Calculated properties

* orthorhombic W₂Ag (space group Fmmm), -1.5% strain applied along the [100] axis: PET-OMAD-S (machine-learned potential) volume 15.9 Å³/atom
* orthorhombic TiTa₃NbC₅ (space group Imm2), -0.75% strain applied along the [001] axis: PET-OMAD-S (machine-learned potential) volume 10.7 Å³/atom
* tetragonal La₃In₄Ge (space group I4/mcm), (110) biaxial strain, ε = -0.75%: PBEsol volume 27.2 Å³/atom
* HfCo3 (space group R-3m): r²SCAN+rVV10 volume 12.7 Å³/atom
* monoclinic lithium niobate (space group C2/m), (010) biaxial strain, ε = -2.25%: PBE volume 12.2 Å³/atom; vs lab value: unstrained LiNbO3 (R3c): volume = 10.62 Å³/atom (diffraction)
* IrCo2Ni (space group P3m1): LAK volume 12.5 Å³/atom
* cubic SrYZnTaO₆ (space group F4̄3m): MACE-MPA-0 (machine-learned potential) volume 12.8 Å³/atom
* cubic barium titanate (space group Pm3̄m): SCAN volume 12.7 Å³/atom; vs lab value: volume = 13.61 Å³/atom (diffraction)
* tetragonal Al₄SbAs₂P (space group P4̄2m): LDA volume 23.1 Å³/atom
* ScReC2 (space group P63/mmc): BLYP volume 11.2 Å³/atom
* monoclinic TiVO₄ (space group Cm), +2% strain applied along the [010] axis: MACE-MPA-0 (machine-learned potential) volume 12.3 Å³/atom
* tetragonal Sc₃In₂N₅ (space group I4/mmm), (001) biaxial strain, ε = +1%: MACE-MPA-0+D3(BJ) (machine-learned potential) volume 12.0 Å³/atom